{"compound": "C40 vanadium disilicide", "space_group": "P6422", "method": "revPBE", "magnetic moment [μ_B/atom]": 0.00}
{"compound": "hcp Tm", "space_group": "P63/mmc", "method": "revPBE+D3", "remark": "4f moments left out", "magnetic moment [μ_B/atom]": 0.00, "measured": "saturation moment per atom 7.14 μB (low-temperature saturation magnetization)"}
{"compound": "tetragonal cerium dicarbide", "space_group": "I4/mmm", "method": "PBE+D3", "magnetic moment [μ_B/atom]": 0.00}
{"compound": "fcc palladium", "method": "revPBE+D3", "magnetic moment [μ_B/atom]": 0.00}